tetragonal As₂AuBaNb [I4̄m2] was studied in AM05, where its average DOS within approximately ±0.2 eV of the Fermi level equals 0.875 states/eV per atom.
Experimentally, unstrained In (I4/mmm) has a plasma energy of 10.9 eV (unrestricted Drude plus two-Lorentz fit). Within PBEsol, body-centered tetragonal In (+2% uniaxial strain along [001], other dimensions held) is found to have an average DOS within approximately ±0.2 eV of the Fermi level of 0.431 states/eV per atom, a mean Fermi velocity ⟨vF⟩ of 15.30 10⁵ m/s, a Drude ħω_p (rms average over x, y and z) of 10.34 eV, an intraband plasma energy for polarisation parallel to the basal plane of 10.26 eV, a bare c-axis plasma frequency ωp,c of 10.51 eV and a ρ × λ (directional average) of 7.514 10⁻¹⁶ Ω m².
CoPtAl5 [Cm] was studied in r²SCAN, where its average DOS within approximately ±0.2 eV of the Fermi level equals 0.344 states/eV per atom.
tetragonal Au₂BaGa₂ [I4/mmm] (+1.5% uniaxial strain along [001]) was studied in PBEsol, where its average DOS within approximately ±0.2 eV of the Fermi level equals 0.573 states/eV per atom, its elastic strain energy equals 0.654 meV/atom and its uniaxial stress (+ tensile, − compressive) equals 0.584 GPa.
hexagonal GeSc₂Te [P6₃/mmc] (+1.2% uniaxial strain along [11-20]) was studied in LDA, where its average DOS within approximately ±0.2 eV of the Fermi level equals 0.218 states/eV per atom.
Within rev-vdW-DF2, hexagonal Au₅Rb [P6/mmm] is found to have an average DOS within approximately ±0.2 eV of the Fermi level of 0.225 states/eV per atom.
V2GeSi3 [Amm2] (on the lattice of W2GeSi3) was studied in HSE06, where its average DOS within approximately ±0.2 eV of the Fermi level equals 0.353 states/eV per atom.
tetragonal HfLiNi [I4mm] was studied in r²SCAN+rVV10, where its average DOS within approximately ±0.2 eV of the Fermi level equals 0.386 states/eV per atom, its mean Fermi velocity ⟨vF⟩ equals 4.437 10⁵ m/s, its Drude ħω_p (rms average over x, y and z) equals 3.870 eV, its intraband plasma energy for polarisation parallel to the basal plane equals 4.060 eV, its bare c-axis plasma frequency ωp,c equals 3.459 eV and its ρ × λ (directional average) equals 15.99 10⁻¹⁶ Ω m².
hexagonal PdScSi [P6₃/mmc] (on the lattice of LaPdSi) was studied in LAK, where its average DOS within approximately ±0.2 eV of the Fermi level equals 0.784 states/eV per atom.
Within MS2, hexagonal Ag₃Ta [P6̄m2] is found to have an average DOS within approximately ±0.2 eV of the Fermi level of 0.473 states/eV per atom and a mean Fermi velocity ⟨vF⟩ of 6.431 10⁵ m/s.
Within LDA, tetragonal AgBaCd₂Si [I4mm] is found to have an average DOS within approximately ±0.2 eV of the Fermi level of 0.363 states/eV per atom.
Within PBEsol, D022-type AlNi₃ is found to have an average DOS within approximately ±0.2 eV of the Fermi level of 1.269 states/eV per atom and a mean Fermi velocity ⟨vF⟩ of 1.814 10⁵ m/s.
Within PBEsol, tetragonal Al₂HfMn₃ [P4/mmm] (+1.8% shear strain between [100] and [001]) (remark: doubtful: it relaxed to a cell whose proportions differ from the given one's by over 8%) is found to have an average DOS within approximately ±0.2 eV of the Fermi level of 0.865 states/eV per atom, a degree of spin polarisation around EF of -71.55 %, a maximum atom-resolved spin moment of 2.000 μ_B, an elastic strain energy of 1.252 meV/atom and a σ_shear of 1.620 GPa.
Ti2PtNiAl2 [P-6m2] was studied in LDA, where its average DOS within approximately ±0.2 eV of the Fermi level equals 0.802 states/eV per atom.
tetragonal LaPd₂Sr [P4/mmm] was studied in PBEsol, where its average DOS within approximately ±0.2 eV of the Fermi level equals 0.495 states/eV per atom, its GH equals 21.13 GPa, its Hill-averaged Young's modulus equals 56.25 GPa, its C11 equals 92.85 GPa, its C12 equals 42.64 GPa and its C13 equals 33.60 GPa.
Within PBEsol, YNiSi [P4/nmm] is found to have an average DOS within approximately ±0.2 eV of the Fermi level of 0.919 states/eV per atom, a GH of 56.28 GPa, a Hill-averaged Young's modulus of 143.3 GPa, a C11 of 189.1 GPa, a C12 of 58.82 GPa and a C13 of 74.66 GPa.